Sc2InGaN4 (C2/m); HISS; calculated minimum direct energy gap 3.628 eV
ordered Si0.5Ge0.5 (P3m1, trigonal), +3% biaxial strain in the (0001) plane; HSE06; calculated minimum direct energy gap 0.680 eV; strain energy Es 23.92 meV/atom; mean in-plane stress (negative in compression) 5.655 GPa
MgSiN2 (R-3m, rhombohedral); HSE06; calculated minimum direct energy gap 1.257 eV; vs measured: MgSiN2 (Pna21): smallest direct gap 6.35 eV (film, optical transmittance)
PdAg2F6 (P-31m, trigonal); HSE06; calculated minimum direct energy gap 2.262 eV
Sn3As4 (P-43m, cubic); HSE06; calculated minimum direct energy gap 1.123 eV
AgZnAsS4 (I-4); GW (G0W0 from r²SCAN); calculated minimum direct energy gap 3.014 eV
Al5P3BiSb (R3m, rhombohedral), +3.6% shear strain between [1-100] and [0001]; HISS (remark: doubtful); calculated minimum direct energy gap 0.903 eV
ThOsH6 (R-3m, rhombohedral), +2% biaxial strain in the (10-10) plane; HSE12; calculated minimum direct energy gap 4.037 eV
Al4SiC4 (P63mc, hexagonal); LC-ωPBE; calculated minimum direct energy gap 7.583 eV; vs measured: smallest direct gap 3.2 eV (hexagonal wurtzite-type Al4SiC4, phase modulated spectroscopic ellipsometry)
Th3P4-type Hf3N4, +3% uniaxial strain along [110]; GW (G0W0 from r²SCAN); calculated minimum direct energy gap 1.611 eV; vs measured: unstrained Hf3N4 (I-43d): band gap 1.8 eV (at an unstated temperature, by x-ray absorption and emission)
ordered InSe0.75S0.25 (R3m, rhombohedral), at 2 GPa; HSE06+D3(BJ); calculated minimum direct energy gap 1.329 eV
2H-WSe2, +1% uniaxial strain along [11-20]; rev-vdW-DF2; calculated minimum direct energy gap 1.476 eV; vs measured: unstrained WSe2 (2H, P63/mmc): smallest direct gap 1.71 eV (77 K, A exciton transition energy, exciton binding not added)